Computed values

vdW-DF-C09 gives rhombohedral MgSnS3 (R3m) (in the MnSnS3 lattice) a density of states within about 0.2 eV of the Fermi level of 0.381 states/eV per atom.

DFT (LDA) predicts that orthorhombic Pb2SbTaO6 (Amm2) has a hole mass (harmonic mean over directions) of 0.478 m_e.

DFT (r2SCAN) predicts that tetragonal Rb5Cl4I (P4/mmm) (remark: doubtful) has a hole mass (harmonic mean over directions) of 1.047 m_e.

DFT (PBE) gives a sheet of CrPSe4 (+6% biaxial strain in its plane) an ionization potential of 5.50 eV.

Tersoff (force field) gives Ge3Si (P-6m2) (+1.5% uniaxial strain along [0001]) (remark: without LO-TO splitting) a top optical phonon of 425 cm⁻¹.

DFT (r2SCAN) predicts that Si3Ge3N8 (Pm) (-2.25% biaxial strain in the (001) plane) (remark: doubtful) has a hole mass (harmonic mean over directions) of 7.615 m_e.

PBE+D3(BJ) gives rhombohedral Sc2F3Br3 (R3) an elastic constant C33 of 18.06 GPa, an elastic constant C44 of 1.47 GPa and a Poisson's ratio (Hill average) of 0.336.

revTPSS predicts that orthorhombic HfNb7C2N6 (Pmm2) (P = 5 GPa) has a volume of 11.0 Å³ per atom.

SCAN gives tetragonal Sr2ZrNbO6 (I4/m) a density of states within about 0.2 eV of the Fermi level of 0.240 states/eV per atom.

Experiment gives CuAl (C2/m) a volume of 14.03 Å³/atom (diffraction). EAM (force field) gives cubic CuAl (Pm-3m) a volume of 14.0 Å³ per atom.

DFT (PBE) gives orthorhombic B3AlP2Sb2 (Amm2) a volume of 17.1 Å³ per atom.

vdW-DF predicts that orthorhombic Fe6CoNi (Amm2) (+0.5% equibiaxial strain in (001)) has a net moment of 2.17 μB per atom.